Computed values

| formula | symmetry | experiment | theory | result |
|---|---|---|---|---|
| Gd3GaO6 | Cmc21 | - | hybrid DFT (HSE06) | computed least direct gap 5.46 eV; density 7.63 g/cm³; energy above competing phases -5 meV/atom |
| Cs$_{2}$KCd$_{3}$P$_{3}$ | P$\bar{6}$2m | - | r²SCANh | energy of formation -0.45 eV per atom |
| lithium manganese(III) oxide (LiMnO$_{2}$) | Cm | LiMnO2 (Pmmn): formation enthalpy = -839.4 kJ/mol (powder, 300 K) | r²SCAN+U+rVV10 | energy of formation -2.15 eV per atom |
| K$_{2}$LiLuP$_{2}$ | P$\bar{4}$m2 | - | r²SCANh | net moment 0.00 μB per atom |